compound & space group & case & theory & result & experimental value \\
\hline
In2SiF6 & Fm-3m & (110) surface & r²SCAN+rVV10 & surface formation energy 0.2 J m⁻² & - \\
Pd17YSr6 & R3m & - & DFT (r2SCAN) & enthalpy of formation -0.6 eV per atom & - \\
SnAuLi2 & F-43m & - & DFT (r2SCAN) & net spin moment 0.0 μ_B/atom & - \\
Bi2SCl4 & Ima2 & - & r²SCAN+D4 & cell volume per atom 30 Å³ per atom & - \\
B2 PdLi & - & compare: elements & DFT (LDA) & volume V calculated within the local density approximation (LDA) 12.11 Å³ per atom; LDA formation energy -0.401 eV per atom & volume = 13.19 Å³/atom (diffraction) \\
PaFrS3 & Pm-3m & - & hybrid DFT (HSE06) & calculated minimum direct energy gap 2.08 eV & - \\
Cr3GaTe8 & P-3m1 & - & r²SCAN+rVV10 & E_exf 24.8 meV/Å^2; exfoliation energy without dispersion correction 9.6 meV/Å^2 & - \\
AlFe6Ge & P-6m2 & - & DFT (r2SCAN) & net spin moment 1.9 μ_B/atom & - \\